Simulation summary

Formula & Symmetry & Case & experiment & Theory & Remark & Result \\
\hline
Co2 Si2 Zr1 & I4/mmm & +1.5% shear strain between [100] and [001] & - & PBE & - & N(E) within ~0.2 eV of EF 0.524 states/eV per atom; E_strained − E_unstrained 1.114 meV per atom; shearing stress 1.756 GPa \\
rutile molybdenum dioxide & P4_2/mnm & - & - & LAK & - & N(E) within ~0.2 eV of EF 0.184 states/eV per atom; spin polarisation of the electronic states near the Fermi level 100 %; maximum site-projected spin moment 1.887 Bohr magnetons \\
Ag1 Al1 Cu1 & I4mm & at 16 GPa & - & LAK & - & N(E) within ~0.2 eV of EF 0.185 states/eV per atom; ⟨vF⟩ 12.12 10⁵ m/s \\
C40 niobium disilicide & P6_422 & -2.4% biaxial strain in the (0001) plane & - & r2SCAN & - & N(E) within ~0.2 eV of EF 0.391 states/eV per atom; E_strained − E_unstrained 24.26 meV per atom; average in-plane stress (tensile positive) -11.31 GPa \\
La2 Sb1 & I4/mmm & +1.6% biaxial strain in the (001) plane & - & r2SCAN & - & N(E) within ~0.2 eV of EF 1.233 states/eV per atom \\
Fe1 Mn1 Ni6 & P4/mmm & -3.6% biaxial strain in the (001) plane & - & LDA & - & N(E) within ~0.2 eV of EF 0.923 states/eV per atom; spin polarisation of the electronic states near the Fermi level -13.43 %; maximum site-projected spin moment 2.820 Bohr magnetons \\
Na2ZrWS4 & P-6m2 & - & - & PBE & - & N(E) within ~0.2 eV of EF 0.725 states/eV per atom \\
Cr2Te3 & R-3 & - & - & PBEsol & doubtful & N(E) within ~0.2 eV of EF 0.313 states/eV per atom; spin polarisation of the electronic states near the Fermi level 42.79 % \\
Ge1 Si1 Sn2 & Pmm2 & - & - & SCAN & doubtful & N(E) within ~0.2 eV of EF 0.043 states/eV per atom \\
orthorhombic platinum silicide & - & +0.8% uniaxial strain along [001] & - & PBE & - & N(E) within ~0.2 eV of EF 0.239 states/eV per atom; E_strained − E_unstrained 0.551 meV per atom; applied uniaxial stress (σ > 0 for tension) 1.440 GPa \\
Ni1 Pd1 Pt2 Si4 & Pm & - & - & revTPSS & - & N(E) within ~0.2 eV of EF 0.292 states/eV per atom \\
Mg1 O3 Ru1 & R-3 & on the lattice of MgFeO3 & - & PBE & - & N(E) within ~0.2 eV of EF 0.781 states/eV per atom; spin polarisation of the electronic states near the Fermi level 9.07 %; maximum site-projected spin moment 0.334 Bohr magnetons \\
In (indium) & Pm-3m & - & - & SCAN & - & N(E) within ~0.2 eV of EF 0.502 states/eV per atom \\
Ag1 W3 & P2/m & +1% biaxial strain in the (001) plane, other dimensions held & - & PBE & - & N(E) within ~0.2 eV of EF 0.660 states/eV per atom; E_strained − E_unstrained 5.610 meV per atom; average in-plane stress (tensile positive) 5.518 GPa \\
antiperovskite La3AlN & Pm-3m & - & - & WC & - & N(E) within ~0.2 eV of EF 0.538 states/eV per atom \\
C15 CaPd2 & Fd-3m & on the lattice of EuPd2 & - & PBEsol & - & N(E) within ~0.2 eV of EF 0.572 states/eV per atom \\
Ti2Sn & P63/mmc & - & - & revPBE & doubtful & N(E) within ~0.2 eV of EF 0.581 states/eV per atom \\
Pd1 Si2 Ti1 & Pmc2_1 & -0.5% biaxial strain in the (100) plane & - & RPBE & - & N(E) within ~0.2 eV of EF 0.430 states/eV per atom \\
PtNi3SiGe3 & Pm & +1.5% shear strain between [100] and [010] & - & PW91 & - & N(E) within ~0.2 eV of EF 0.352 states/eV per atom \\
C2 Si1 Ti1 & P-6m2 & - & - & rev-vdW-DF2 & - & N(E) within ~0.2 eV of EF 0.108 states/eV per atom; Hill-averaged shear modulus GH 52.45 GPa; Hill Young's modulus EH 142.1 GPa; single-crystal elastic constant C11 341.8 GPa; single-crystal elastic constant C12 300.4 GPa; single-crystal elastic constant C13 52.07 GPa \\
Fe2 Pd1 Ru1 & Pmmm & on the lattice of Fe2CoPd & - & PBEsol & - & N(E) within ~0.2 eV of EF 1.122 states/eV per atom; ⟨vF⟩ 2.681 10⁵ m/s; spin polarisation of the electronic states near the Fermi level -4.20 %; maximum site-projected spin moment 2.093 Bohr magnetons \\
Ca2 Hf1 O6 Ru1 & I4/m & on the lattice of Sr2HfRuO6 & - & LDA & - & N(E) within ~0.2 eV of EF 0.308 states/eV per atom; spin polarisation of the electronic states near the Fermi level -89.17 %; maximum site-projected spin moment 1.343 Bohr magnetons \\
CoTi & Pm-3m & - & C12 129 GPa (rectangular parallelepiped resonance), C44 68 GPa (rectangular parallelepiped resonance) & PBEsol & - & N(E) within ~0.2 eV of EF 1.066 states/eV per atom; ⟨vF⟩ 3.224 10⁵ m/s; single-crystal elastic constant C12 150.8 GPa; single-crystal elastic constant C44 64.73 GPa; maximum site-projected spin moment 0.750 Bohr magnetons \\
rock salt scandium monosulfide & Fm-3m & - & - & r2SCAN & - & N(E) within ~0.2 eV of EF 0.519 states/eV per atom; ⟨vF⟩ 7.454 10⁵ m/s \\